Calculated properties

r2SCAN+D4 predicts that C4H20B4Cl2N2O6 [P-1] (at 2 GPa) has an atomic volume of 8.2 Å^3/atom.

r²SCAN predicts that niobium ruthenium oxide (NbRu3O8) [C2/m] (at 5 GPa) has an atomic volume of 10.7 Å^3/atom.

MACE-MPA-0 (machine-learned potential) gives V2N [I41/amd] an atomic volume of 10.7 Å^3/atom.

GGA-PBEsol predicts that In5 N4 P1 [I-4m2] has an atomic volume of 17.2 Å^3/atom.

GGA-PBEsol gives iron cobalt nickel boride (FeCoNi2B4) [Pm] (-1.5% uniaxial strain along [100]) an atomic volume of 7.7 Å^3/atom.

MEAM (force field) predicts that the Cr-Co compound CrCo4 [I4/m] has an atomic volume of 11.1 Å^3/atom.

r²SCAN predicts that C3 Ge3 Si8 Sn2 [Pm] (at 3 GPa) has an atomic volume of 17.4 Å^3/atom.

LDA gives lead phosphide (PbP) [R-3m] an atomic volume of 27.1 Å^3/atom.

GGA-PBEsol predicts that lanthanum yttrium lutetium oxide (La3YLu2O9) [P3m1] (+1.5% uniaxial strain along [0001]) has an atomic volume of 14.5 Å^3/atom.

PET-OMat-S (machine-learned potential) predicts that In3NAs2 [P3m1] has an atomic volume of 24.8 Å^3/atom.

GGA-PBEsol gives titanium oxide (Ti6O) [P-31c] an atomic volume of 14.8 Å^3/atom. As measured, Ti6O (P-31c) has a volume of 15.49 Å³/atom (diffraction).

GGA-PBEsol predicts that lutetium(III) oxide [Cmcm] has an atomic volume of 12.4 Å^3/atom. When Lu2O3 (I213) is measured, the volume is 13.94 Å³/atom (diffraction).

PET-MAD-S 1.6+D3(BJ) (machine-learned potential) predicts that C26H12S8 [P-1] has an atomic volume of 12.8 Å^3/atom. Measurements on it find a volume of 12.85 Å³/atom (113 K, diffraction).

LDA predicts that the Ag-Pd-Zn compound AgPd2Zn [P4/mmm] (started as P4/mmm) has an atomic volume of 14.2 Å^3/atom.

PET-OMat-S (machine-learned potential) gives PtS [F-43m] an atomic volume of 19.8 Å^3/atom. Experiment gives PtS (P42/mmc) a volume of 18.36 Å³/atom (diffraction).

HSE predicts that the Nb-Au compound Nb8Au [I4/mmm] (+2% biaxial strain in the (001) plane) has an atomic volume of 18.1 Å^3/atom.

MACE-MPA-0 (machine-learned potential) gives europium strontium titanium oxide (EuSrTi2O6) [I-42m] (+1.5% biaxial strain in the (001) plane) an atomic volume of 12.5 Å^3/atom.

PET-MAD-S 1.6 (machine-learned potential) predicts that alpha-molybdenum monoboride has an atomic volume of 10.3 Å^3/atom. When MoB (I41/amd) is measured, the volume is 10.23 Å³/atom (diffraction).

EAM (force field) gives the Fe-Co compound FeCo8 [I4/mmm] (-2% uniaxial strain along [110]) an atomic volume of 11.2 Å^3/atom.

HSE06+D3(BJ) gives ordered ZrS1.5Se0.5 [Fmm2] (at 8 GPa) an atomic volume of 16.8 Å^3/atom.

LAK gives Ti6Al2O [P-3m1] (at 3 GPa) an atomic volume of 15.1 Å^3/atom.

WC gives Heusler InMnAu2 an atomic volume of 17.5 Å^3/atom.

HSE predicts that CsHgAlF6 [P312] has an atomic volume of 19.4 Å^3/atom.

r²SCAN predicts that scandium aluminum gallium oxide (Sc6AlGaO) [P4/nmm] has an atomic volume of 18.8 Å^3/atom.